Simulation summary

Formula  Symmetry  Case  Method  Remark  Result  experiment
Sr3CaPb2Sn2O12  P1  -  HSE06  -  cell volume per atom 14 Å^3/atom  -
TaW2Mo  C2/m, No. 12  -  EAM (force field)  without LO-TO splitting  highest optical phonon frequency at Γ 250 cm^-1  -
Zn2GeO4  Cmmm  -  rigid-ion Morse (force field)  without LO-TO splitting  highest optical phonon frequency at Γ 845 cm^-1  Zn2GeO4 (R-3): highest zone-centre phonon = 802 cm⁻¹ (micro-Raman)
Ta2W2Mo  I4mm, No. 107  -  r²SCAN  without LO-TO splitting  highest optical phonon frequency at Γ 248 cm^-1  -
InAl2As2P  Pm, No. 6  -  GGA-PBEsol  -  low-frequency dielectric constant 12  -
Zr3Ti6CN2  C2/m, No. 12  +2.4% biaxial strain parallel to (001), zero out-of-plane strain  GGA-PBEsol  -  lowest ω_opt(Γ) (< 0 if imaginary) 112.8 cm^-1  -
scheelite-type CaWO4  -  3 GPa  r²SCAN  without LO-TO splitting  highest optical phonon frequency at Γ 933 cm^-1  CaWO4 (I41/a) at ambient pressure: highest zone-centre phonon = 910 cm⁻¹ (spontaneous Raman)
ZrTaPd10  C2/m, No. 12  -  GGA-PBEsol  -  Θ_D (elastic) 350.6 K  -
MgTiRuIr  F-43m  +2% biaxial strain in the (111) plane  LDA  -  mean density of states in a window of roughly ±0.2 eV centred on E_F 0.724 states/eV per atom; mean Fermi speed 4.313 10⁵ m/s  -
Ni2AuGa  P4/mmm  +2.4% biaxial strain in the (001) plane, other dimensions held  GGA-PBEsol  without LO-TO splitting  highest optical phonon frequency at Γ 217 cm^-1  -
VGa  Cmcm, No. 63  under biaxial strain of -0.75% in the (001) plane  CHGNet 0.3.0 (machine-learned potential)  -  cell volume per atom 14 Å^3/atom  -
MgAs2O4  C2/m, No. 12  -  GGA-PBEsol  -  average electronic part of the relative permittivity 3.902; static refractive index n(0) averaged over directions 1.975  -
Sc2O3  P63/mmc  on the lattice of In2O3  MACE-MPA-0 (machine-learned potential)  -  lowest ω_opt(Γ) (< 0 if imaginary) -105.1 cm^-1  -
GaAl2As3  P3m1, No. 156  under biaxial strain of +0.8% in the (11-20) plane  PBEsol+D3  -  calculated lowest direct band-gap energy E_dir 1.117 eV  -
ordered MgS0.5Te0.5  P3m1, No. 156  +2.25% biaxial strain parallel to (0001), zero out-of-plane strain  HSE06  -  lowest ω_opt(Γ) (< 0 if imaginary) 69.85 cm^-1  -
SrCa5S6  C2/m, No. 12  -  PET-OMat-S (machine-learned potential)  -  isotropic shear modulus μ (Hill approximation) 37.44 GPa; E_VRH 91.34 GPa; Poisson's ratio ν_H in the Hill approximation 0.220; v_L (polycrystal) 6.152 km/s; isotropic aggregate V_S 3.686 km/s; Θ_D (elastic) 420.2 K  -